At the PET-MAD-S 1.6 (machine-learned potential) level, trigonal W2Se3Te (P3m1, No. 156) (P3m1-ordered, unlike-pair fraction 15%) (remark: doubtful: it includes the strain energy of another functional's geometry) shows a ΔH_f of -0.45 eV atom⁻¹.

According to PBEsol+D3(BJ), hexagonal GaTlSeTe (P-6m2, No. 187) has a ΔH_f of -0.19 eV atom⁻¹.

According to PET-OMat-S (machine-learned potential), monoclinic Al2GaInN4 (Pm, No. 6) has a ΔH_f of -0.80 eV atom⁻¹.

According to PET-MAD-S 1.6 (machine-learned potential), orthorhombic Cd2SrS3 (Cmmm, No. 65) has a ΔH_f of -1.10 eV atom⁻¹.

At the GGA-PBEsol level, tetragonal calcium titanium oxide (CaTiO3) (P4mm, No. 99) shows a ΔH_f of -3.20 eV atom⁻¹. In the lab, CaTiO3 (perovskite, Pnma) shows a formation enthalpy of -1660.8 kJ/mol (298 K).

At the PET-OMat-S (machine-learned potential) level, Li2NaBi (Fm-3m) shows a ΔH_f of -0.48 eV atom⁻¹.

According to r²SCAN, orthorhombic Zn3Mg2O5 (Imm2, No. 44) has a ΔH_f of -2.15 eV atom⁻¹.

According to SevenNet-0 (machine-learned potential), tetragonal SLAO (SrLaAlO4) (I4mm, No. 107) has a ΔH_f of -3.19 eV atom⁻¹.

According to MACE-MPA-0 (machine-learned potential), NaLi2O3 (Amm2) has a ΔH_f of -1.35 eV atom⁻¹.

At the MACE-MPA-0 (machine-learned potential) level, orthorhombic Zr2SrBaO6 (Amm2, No. 38) shows a ΔH_f of -3.37 eV atom⁻¹.

According to GGA-PBE, cubic Bi18Fe6Nd5 (F-43m, No. 216) has a ΔH_f of -0.07 eV atom⁻¹.

At the SCAN level, In6SbAs5 (P3m1) (remark: doubtful: it includes the strain energy of another functional's geometry) shows a ΔH_f of -0.29 eV atom⁻¹.

At the GGA-PBE level, SnZn6O7 (Imm2) shows a ΔH_f of -1.33 eV atom⁻¹.

At the LDA level, monoclinic ReSnSe4 (P2/m, No. 10) (remark: doubtful: it includes the strain energy of another functional's geometry) shows a ΔH_f of -0.18 eV atom⁻¹.

At the r²SCAN+rVV10 level, trigonal W3TaSe4Te4 (P3m1, No. 156) shows a ΔH_f of -0.39 eV atom⁻¹.

According to GGA-PBEsol, orthorhombic Ga2PAs (Ima2, No. 46) has a ΔH_f of -0.35 eV atom⁻¹.

At the vdW-DF-cx level, tetragonal AlScLa2O6 (P4/mcc, No. 124) (remark: doubtful: it includes the strain energy of another functional's geometry) shows a ΔH_f of -3.64 eV atom⁻¹.

According to r²SCAN, monoclinic Pb6S3SeTe2 (C2/m, No. 12) has a ΔH_f of -0.60 eV atom⁻¹.

According to MACE-MPA-0 (machine-learned potential), orthorhombic TiHfSr2O6 (Amm2, No. 38) has a ΔH_f of -3.40 eV atom⁻¹.

At the PBE+U level, orthorhombic Fe2Na2Ge2O7 (Ama2, No. 40) shows a ΔH_f of -1.96 eV atom⁻¹.

At the GGA-PBE level, monoclinic MoZrTi2S8 (C2/m, No. 12) (remark: doubtful: it includes the strain energy of another functional's geometry) shows a ΔH_f of -1.13 eV atom⁻¹.

According to MACE-MPA-0 (machine-learned potential), CdZnO2 (R3m) has a ΔH_f of -1.31 eV atom⁻¹.

At the PET-MAD-S 1.6 (machine-learned potential) level, trigonal GaScYN3 (P3m1, No. 156) shows a ΔH_f of -1.40 eV atom⁻¹.

At the MACE-MPA-0 (machine-learned potential) level, monoclinic Al2GaLuO6 (Cm, No. 8) shows a ΔH_f of -2.85 eV atom⁻¹.

According to r²SCAN, WMoN2 (P3m1) has a ΔH_f of -0.17 eV atom⁻¹.

At the GGA-PBE level, orthorhombic InPtV (Amm2, No. 38) shows a ΔH_f of -0.18 eV atom⁻¹.

At the GGA-PBEsol level, orthorhombic W6Ta (Fmmm, No. 69) (remark: doubtful: it includes the strain energy of another functional's geometry) shows a ΔH_f of -0.02 eV atom⁻¹.

According to LDA, cubic PtCo (Pm-3m, No. 221) has a ΔH_f of 0.13 eV atom⁻¹. When PtCo (P4/mmm) is measured, the formation enthalpy is -0.13 eV/atom (thermochemical compilation).

At the SevenNet-0 (machine-learned potential) level, Sr2HfSnO6 (P4/m) shows a ΔH_f of -2.85 eV atom⁻¹.

At the GGA-PBE level, 27R-silicon carbide shows a ΔH_f of -0.27 eV atom⁻¹. Experiment gives SiC (phase not stated) a formation enthalpy of -15 kcal/mol (298 K).

At the GGA-PBEsol level, rhombohedral Ni4RuSi10 (R-3m, No. 166) shows a ΔH_f of -0.44 eV atom⁻¹.

According to rev-vdW-DF2, orthorhombic Pb4SSe3 (Pmm2, No. 25) has a ΔH_f of -0.59 eV atom⁻¹.